First-principles data

According to GLLB-SC, a freestanding sheet of WSSe (space group P-3m1) (2 layers thick) has a theoretical minimum direct band gap of 2.203 eV. In experiments on WSSe (alloy, P63/mmc), the optical gap is 1.77 eV (1 layer, micro-photoluminescence peak).
At the HSE06@PBE level, a freestanding sheet of BiSbGa2Te6 (space group Pm) (2 layers thick) shows a theoretical E_gap of 0.57 eV.
According to DFT (PBEsol), a freestanding sheet of ZrSnS2Se2 (space group Pm) (1L) (remark: doubtful) has a work function φ of 5.92 eV.
According to DFT (PBE), ordered W0.5Mo0.5Si2 (space group C2/m) has an average DOS within approximately ±0.2 eV of the Fermi level of 0.084 states/eV per atom.
At the MACE-MPA-0 (machine-learned potential) level, Mg2ZnO3(100) surface (space group C2/m) (film thickness 19.2 Å) shows a surface energy γ of 0.68 J/m2.
At the DFT (PBE) level, CuPt-type In0.5Al0.5P(11-20) surface (film thickness 4.0 Å) shows an E_vac − E_VBM of 5.71 eV.
According to AM05, a neutral vacancy on the Sn sublattice in ordered Sn0.125Si0.875 (space group Pmm2) (Si-rich case, periodic cell with 32 atoms) (remark: doubtful: it includes the strain energy of another functional's geometry) has an E_f of 3.19 eV.
At the PET-OMAD-S+D3(BJ) (machine-learned potential) level, defect chalcopyrite cadmium gallium selenide (space group I-4) shows a cell volume per atom of 24.1 Å^3/atom. Measurements on it find a volume of 25.28 Å³/atom (diffraction).
According to DFT (PBEsol), As substituting for Ge in GeSi5 (space group P2/m) (1 in 4) has a cell length a of 6.691 angstrom, a length of lattice vector b of 3.864 angstrom, a lattice parameter c of 9.451 angstrom, an average nearest-neighbor distance at the 4-coordinate dopant site of 2.450 angstrom and a relative variation of the volume per atom of -0.330 %.
At the rev-vdW-DF2 level, substitutional vanadium on the Mo site in ordered W0.5Mo0.5Se0.5Te1.5 (space group P3m1) (1 of 4 replaced) shows a theoretical widest band gap in the vicinity of the Fermi level of 0.385 eV and a theoretical energy of the lowest unoccupied state relative to the highest occupied state of 0.000 eV.
According to SevenNet-0 (machine-learned potential), La3AlO6 (space group Cmc21) has a cell volume per atom of 15.8 Å^3/atom.
According to PBE+D3(BJ), a neutral vacancy on the Si sublattice in ordered Ge0.5Si0.5O2 (space group P21/c) (periodic cell with 36 atoms) (remark: doubtful: the moment doesn't fit the electron count, so bands are partly filled on this k-mesh) has a total magnetization of the cell of 3.536 μ_B and a largest local spin magnetic moment μ_spin of 0.467 μ_B.
According to optB88-vdW, La2NbCrGe6 (space group P-3m1) (remark: doubtful: it includes the strain energy of another functional's geometry) has a ΔHf of -0.51 eV/atom.
According to MACE-MPA-0 (machine-learned potential), ordered Cd0.5Hg0.5S0.5Se0.5(11-20) surface (space group P3m1) (film thickness 6.3 Å) has a surface energy γ of 0.20 J/m2.
According to PBE0, a neutral vacancy on the In sublattice in calcite-type indium borate (periodic cell with 40 atoms) has a theoretical widest band gap in the vicinity of the Fermi level of 3.629 eV, a theoretical energy of the lowest unoccupied state relative to the highest occupied state of 0.000 eV, a total magnetization of the cell of 3 μ_B and a largest local spin magnetic moment μ_spin of 0.246 μ_B. When undoped InBO3 (calcite type, R-3c) is measured, the band gap is 5.3 eV (powder).
According to MACE-MPA-0 (machine-learned potential), tetragonal zirconia(100) surface (film thickness 16.3 Å) has a surface energy γ of 0.99 J/m2. Measurements on ZrO2 (tetragonal, P42/nmc) find a mean surface energy of 0.9 J/m² (nanostructure, surface enthalpy, nanocrystalline samples, area from XRD crystallite size, oxide melt solution calorimetry).
According to r2SCAN+D4, Al substituting for Zn (site 3 of 3) in CdZn3Te4 (space group Pm) (8.33% Al) has a theoretical widest band gap in the vicinity of the Fermi level of 1.466 eV and a theoretical energy of the lowest unoccupied state relative to the highest occupied state of 0.000 eV.
According to rev-vdW-DF2, a freestanding sheet of indium oxybromide (InOBr) (space group Pmmn) (1L) has an energy of cleavage of 0.21 J/m2.
According to DFT (PBE), TiPd2Zn(110) surface (space group P4/mmm) (film thickness 9.1 Å) (remark: doubtful) has an average DOS within approximately ±0.2 eV of the Fermi level of 0.843 states/eV per atom.
According to r2SCAN meta-GGA, Sn3S2Se4 (space group C2/m) (remark: doubtful: it includes the strain energy of another functional's geometry) has a ΔHf of -0.44 eV/atom.
According to DFT (PBEsol), SnHf3O8 (space group P2) has a ΔHf of -3.17 eV/atom.
According to DFT (PBE), BaEu3O4 (space group Pm-3m) has a magnetic moment per atom of 2.62 μB/atom.
According to DFT-LDA, a neutral O interstitial defect in TaMo3S8 (space group Pmm2) (periodic cell with 24 atoms) has an average DOS within approximately ±0.4 eV of the Fermi level of 0.220 states/eV per atom.
At the DFT-LDA level, PdNi(10-10) surface (space group R-3m) (film thickness 3.8 Å) shows a work function φ of 5.30 eV.